DFT results

As measured, In2CuAgSe4 (alloy, I-42d) has a band gap of 1.14 eV (film, optical absorption). Within r²SCANh, tetragonal In2CuAgSe4 (space group I-42m) is found to have a theoretical widest gap near the Fermi level of 0.587 eV and a theoretical gap between filled and empty levels of 0.587 eV.
Within LDA, neutral V(Al) (9-fold site) in monoclinic Al3Zn2La2 (space group P21/m) (supercell size: 28 atoms, reference: pure elements) (remark: doubtful: it includes the strain energy of another functional's geometry) is found to have a formation energy of 1.65 eV.
Na(Ca) in hexagonal RuCaO3 (space group P6322) (1 in every 6 substituted) was studied in r2SCAN, where its density of states within about 0.4 eV of the Fermi level equals 0.554 states/eV per atom.
Within HSEsol, tetragonal Ni3PtFeMn (110) (space group P4mm) (5.6 Å thick film) (remark: doubtful: it includes the strain energy of another functional's geometry) is found to have a surface energy of 1.98 J/m2.
Neutral Zn(i) in triclinic Zn3Ag9La (space group P-1) (cell size N_atoms = 26) was studied in HSE06, where its density of states within about 0.4 eV of the Fermi level equals 0.319 states/eV per atom.
Within r2SCAN, cubic AlZnAgSc (space group F-43m) is found to have a lattice constant a of 6.468 Å.
Neutral Sb(Sn) in orthorhombic Sn2MnSbO8 (space group Cmmm) (cell size N_atoms = 24) was studied in AM05, where its density of states within about 0.4 eV of the Fermi level equals 0.146 states/eV per atom, its spin polarisation near the Fermi level equals 88.49 %, its net spin moment of the cell equals 8.85 μB and its largest spin moment on one atom equals 4.012 μB.
Neutral Pb(Sr) in tetragonal PbSr4O5 (space group I4) (supercell size: 30 atoms, reference: pure elements) was studied in r2SCAN, where its formation energy equals 3.79 eV.
monoclinic Ti4CO5 (space group C2/m) was studied in HSE06, where its theoretical band gap equals 0.00 eV.
Within HSE06, RbKSe5 (space group Cm) is found to have a lattice constant a of 10.89 Å, a lattice constant b of 8.526 Å, a lattice constant c of 5.151 Å, a density of 3.968 g/cm³, a mean distance to the nearest neighbour of 2.700 Å and a β of the conventional cell of 114.7 °.
As substituting for Co in L12 TiCo3 (space group Pm-3m) (1 in 24) was studied in PBEsol (remark: doubtful), where its substitution energy equals -1.45 eV.
Within PBEsol, tetragonal La2Si2O7 (space group P43212) (remark: doubtful) is found to have a hole mass (harmonic mean over directions) of 2.292 m_e.
Within HSEsol, monoclinic Ni2MgCa2 (space group C2/m) is found to have a density of states within about 0.4 eV of the Fermi level of 0.341 states/eV per atom.
orthorhombic RhAuGeSe4 (space group Imma) was studied in MACE-MPA-0 (machine-learned potential), where its volume equals 22.3 Å³/atom.
Nb(W) in cubic WScRa2O6 (space group Fm-3m) (1 in every 4 substituted) was studied in HSE06 (remark: doubtful: it includes the strain energy of another functional's geometry), where its substitution energy equals -3.13 eV.
monoclinic SnBi2FeO6 (010) (space group P21/c) (12.0 Å thick film) was studied in r2SCAN, where its electron affinity equals 3.52 eV.
Within r2SCAN, rhombohedral Ga3InPAs3 (space group R3m) is found to have a lattice constant a of 4.045 Å and a lattice constant c of 39.81 Å.
L12 AgPd3 (111) (4.5 Å thick film) was studied in EAM (force field), where its surface energy equals 1.34 J/m2.
Within r2SCAN, As(Si) in stannite-type ZnCu2SiTe4 (1 in every 4 substituted) is found to have a lattice constant a of 6.001 Å, a lattice constant c of 11.95 Å, a mean distance from the doped site to its 4 nearest neighbours of 2.729 Å and a change in volume per atom of 1.204 %.
tetragonal ordered Hg0.5Zn0.5O (110) (space group I-42d) (8.8 Å thick film) was studied in PBEsol, where its surface energy equals 0.54 J/m2.
orthorhombic VHfO4 (100) (space group Pmmm) (7.7 Å thick film) was studied in HSE06 (remark: doubtful), where its electron affinity equals 3.94 eV.
Sn(Cu) in cubic Cu3AsS4 (space group P-43m) (1 in every 12 substituted) was studied in HSE06, where its density of states within about 0.4 eV of the Fermi level equals 0.224 states/eV per atom.
Neutral Co(Al) in tetragonal AlCo2Mn (space group P4/mmm) (supercell size: 32 atoms, reference: pure elements) was studied in HSE06 (remark: doubtful: it includes the strain energy of another functional's geometry), where its formation energy equals -1.26 eV.
A (0001)-cut slab of AuPt2 (t_film ≈ 14 Å, surface ∥ parent {111}_cubic, outermost Pt → Ir) was studied in HSE06, where its density of states within about 0.2 eV of the Fermi level equals 0.946 states/eV per atom.
monoclinic ZnNi4O5 (space group C2/m) was studied in PBEsol (remark: not the ground state; doubtful: the cells may be in different spin or electronic states, so their differences needn't come from the stated change), where its density of states within about 0.2 eV of the Fermi level equals 0.552 states/eV per atom.
Neutral V(In) (site 2 of 2) in trigonal AlGaInSb3 (space group P3m1) (cell size N_atoms = 36) was studied in LDA (remark: doubtful: the moment doesn't fit the electron count, so bands are partly filled on this k-mesh), where its net spin moment of the cell equals 0.730 μB and its largest spin moment on one atom equals 0.211 μB.
A neutral Ti interstitial in Ti3AgS6 (space group P-31c) (40-atom cell) was studied in r²SCAN+SOC, where its density of states within about 0.4 eV of the Fermi level equals 0.566 states/eV per atom.
trigonal Ga6AuPd5Mg3Ca3 (space group P31m) (middle dopant pair) was studied in HISS (remark: doubtful: it includes the strain energy of another functional's geometry), where its interaction energy of the pair (negative for attraction) equals 0.063 eV.
tetragonal Mn4MoV5 (101) (space group P4/mmm) (8.5 Å thick film) was studied in r2SCAN, where its density of states within about 0.2 eV of the Fermi level equals 0.771 states/eV per atom.
The (11-20) surface of Sc3S2 (space group R-3m) (3.6 Å film) was studied in LDA, where its work function equals 2.90 eV.
tetragonal CoNa3O2 (space group P42/mnm) was studied in r2SCAN, where its magnetic moment equals 0.33 μB/atom.
Within r2SCAN, tetragonal Ga2AgPtSr (space group P4/nmm) is found to have a volume of 20.8 Å³/atom.